crystal  symmetry  system  theory  electrical resistivity at 300 K [micro-ohm cm]  experiment
CoAl5  P2/m  -  PBEsol  11.6  -
LaPt5  P6/mmm  -  PBEsol  21.5  -
hexagonal close-packed Mg  -  at p = 6 GPa  r2SCAN  3.4  Mg (P63/mmc) at ambient pressure: resistivity 4.39 μΩ cm (polycrystal, 293 K, handbook value)
YRu2Si2  I4/mmm  -  PBEsol  15.2  -